Calculated properties

| compound | space group | system | functional | remark | result | observed |
|---|---|---|---|---|---|---|
| In2Ga2P3As | R3m | +2% uniaxial strain along [0001] | HSE06 | - | calculated band gap 0.9 eV | - |
| Pb3ZrSn2O9 | No. 38 | - | SCAN | - | mean electron effective mass 0.47 m_e | - |
| ZnO (zinc oxide) | No. 129 | - | r2SCAN+rVV10 | doubtful | density of states within about 0.2 eV of the Fermi level 0.028 states/eV per atom | - |
| Li2PdAl | No. 216 | - | PBEsol | - | volume 14 Å³/atom | volume = 13.72 Å³/atom (diffraction) |
| ScTiCo4 | No. 216 | - | r²SCAN | - | density of states within about 0.2 eV of the Fermi level 1.001 states/eV per atom | - |
| pyrite-type SnO2 | Pa-3 | +1% biaxial strain in the (111) plane | PBEsol | doubtful: the gap is so narrow that the bands may be inverted | hole mass (harmonic mean over directions) 0.283 m_e | - |
| Ta3Mo5 | Pmmm | +3% biaxial strain in the (010) plane | r²SCAN | - | volume 17 Å³/atom | - |
| HgPNI2 | No. 38 | - | r²SCAN | - | calculated band gap 1.3 eV | - |
| Cd2SSe | No. 129 | - | MACE-MPA-0 (machine-learned potential) | doubtful: it includes the strain energy of another functional's geometry | formation energy -0.5 eV/atom | - |
| MnWSb2 | No. 164 | at 1.5 GPa | PBE | doubtful: the k-mesh, or the interpolation on it, may be too coarse | density of states at the Fermi level 0.807 states/eV per atom; mean Fermi velocity 3.370 10⁵ m/s; spin polarisation near the Fermi level -0.79 % | - |
| 1T-cobalt ditelluride | - | - | rev-vdW-DF2 | - | formation energy -0.2 eV/atom | CoTe2 (Pnnm): formation enthalpy = -19.5 kcal/mol (measured at 603-723 K, corrected to 298 K with estimated heat capacity change, emf cell) |
| SnGe | F-43m | - | LDA | - | density of states at the Fermi level 0.037 states/eV per atom | - |